Within r2SCAN, C4H12Cl2CoN20 [P4nc] (at 16 GPa) is found to have a min. optical phonon freq. at Γ (imag. as negative) of 65.98 cm^-1.

trigonal Cd6Se5Te [P-3m1] was studied in vdW-DF-cx, where its electronic density of states near the Fermi level (within about 0.4 eV) equals 0.232 states/eV per atom.

chalcopyrite copper thiogallate (-0.75% uniaxial strain along [100]) was studied in GW (G₀W₀@r²SCAN), where its computed min. direct gap equals 1.684 eV. In experiments on unstrained CuGaS2 (chalcopyrite, I-42d), the band gap is 2.43 eV (300 K).

Within r2SCAN, cubic La3RuSn [Pm-3m] is found to have a formation enthalpy of -0.58 eV per atom.

Lu2O [P-3m1] was studied in BLYP, where its V/N equals 19.3 Å3/atom.

chalcopyrite ZnSnP2 [I-42d] (+3% biaxial strain in the (110) plane) was studied in HSE06, where its unit cell dimension a equals 5.708 angstrom, its c lattice constant equals 11.68 angstrom, its mass density equals 4.299 g/cc, its ⟨d_NN⟩ equals 2.447 angstrom, its shortest P–X distance (X in the first shell) equals 2.419 angstrom and its first-shell P bond distance (max.) equals 2.558 angstrom. When unstrained ZnSnP2 (I-42d) is measured, a = 5.65, c = 11.3 Å. When unstrained ZnSnP2 (chalcopyrite, I-42d) is measured, the density is 4.527 g/cm³ (X-ray).

tetragonal UPt2Si2 [I4/mmm] was studied in r2SCAN, where its magnetic moment equals 0.00 μB/atom.

Within r2SCAN, trigonal Ru4RhNi [P3m1] (at 2.5 GPa) is found to have a V/N of 13.0 Å3/atom.